Computed values

Experimentally, EuTe (Fm-3m) has a C11 of 93.6 GPa (77.6 K), a C12 of 6.7 GPa (77.6 K) and a C44 of 16.3 GPa (single crystal, 77.6 K, ultrasonic velocities). Within MACE-MPA-0 (machine-learned potential), rock-salt EuTe (Fm-3m) is found to have a shear modulus (Hill average) of 24.42 GPa, a Young's modulus (Hill average) of 60.53 GPa, an elastic constant C11 of 94.81 GPa, an elastic constant C12 of 10.67 GPa, an elastic constant C44 of 16.68 GPa and a Poisson's ratio (Hill average) of 0.239.